Calculated properties

GGA-PBE predicts that Pd1 Pt1 Si2 [#31] (remark: doubtful: it includes the strain energy of another functional's geometry) has a formation energy of -0.58 eV/atom.

PET-OMat-S (machine-learned potential) gives Al1 La2 O6 Sc1 [#123] (pressure: 5 GPa) a volume of 12.0 Å³/atom.

LDA predicts that GaTe [P63/mmc] (on the lattice of GaSe) (remark: without LO-TO splitting) has a highest zone-center phonon of 339 cm-1. As measured, unstrained GaTe (monoclinic layered, C2/m) has a highest zone-centre phonon of 283 cm⁻¹ (single crystal, 300 K, micro-Raman).

rev-vdW-DF2 predicts that CrPtSe4 [P-3m1] has a magnetic moment of 0.40 μB/atom.

GW (G₀W₀@PBE) gives antifluorite Mg2Sn [Fm-3m] (at 2 GPa) a theoretical band gap of 0.28 eV. In experiments on Mg2Sn (Fm-3m) at ambient pressure, the band gap is 0.2 eV.

GGA-PBE gives Co5 Ga2 P1 [#55] a lattice constant a of 5.004 Å, a lattice constant b of 9.539 Å and a lattice constant c of 3.781 Å.

GGA-PBE gives Mn2FeO3 [P2/m] a density of states within about 0.4 eV of the Fermi level of 0.674 states/eV per atom, a spin polarisation near the Fermi level of -22.89 % and a largest spin moment on one atom of 4.392 μB.

SevenNet-l3i5+D3(BJ) (machine-learned potential) predicts that Bi1 La1 O1 Se2 [#129] has a volume of 24.5 Å³/atom.